Calculated properties

1. Mo2ReS5Se, free-standing 2D crystal, uniaxially strained by -2% along a shortest lattice vector: WC density of states within about 0.2 eV of the Fermi level 0.515 states/eV per atom
2. InGaO3 [Cm], +1.6% uniaxial strain along [001]: r²SCAN computed band gap 1.79 eV; vs observed: unstrained InGaO3 (β-Ga2O3 type, C2/m): band gap 3.3 eV (approximate)
3. rutile-type zirconium oxide [P4_2/mnm]: GGA-PBEsol formation energy -3.48 eV/atom; vs observed: ZrO2 (P21/c): formation enthalpy -1101 kJ/mol (at 298.15 K)
4. CdZnGa4O8 [F-43m], -2.4% isotropic strain within the (110) plane: LDA computed band gap 1.94 eV
5. lanthanum yttriate [Cm], +1% isotropic strain within the (001) plane: LDA (remark: doubtful) hole mass (harmonic mean over directions) 1.624 m_e
6. MgZnSiGeO6 [R3], -0.5% uniaxial deformation along [0001]: PET-OMat-S (machine-learned potential) energy relative to the unstrained cell 0.189 meV/atom, uniaxial stress, positive in tension -1.269 GPa
7. D019 Ti3Ga [P6_3/mmc], +1.5% uniaxial deformation along [11-20]: HSEsol computed band gap 0.00 eV
8. InGaP2 [P3m1], strained +3% in shear between [11-20] and [1-100]: GW (G₀W₀@PBE) computed band gap 1.28 eV; vs observed: InGaP2 (phase not stated): band gap 1.83 eV (p-type layer in tandem cell)
9. MoSnO4 [Cmmm]: r²SCAN net magnetic moment 0.00 μB/atom
10. Cs2PdI6 [I4/mmm], +1% isotropic strain within the (001) plane: GGA-PBEsol strain normal to the (001) plane -0.205 %
11. SnGeBi4Te8 [C2/m], -2.25% isotropic strain within the (001) plane: GFN1-xTB (tight binding) (remark: doubtful: it relaxed to a cell whose proportions differ from the given one's by over 8%) energy relative to the unstrained cell 4.022 meV/atom, mean in-plane stress, positive in tension -1.133 GPa
12. CdSnSSe [P4/mmm]: HSE computed band gap 0.00 eV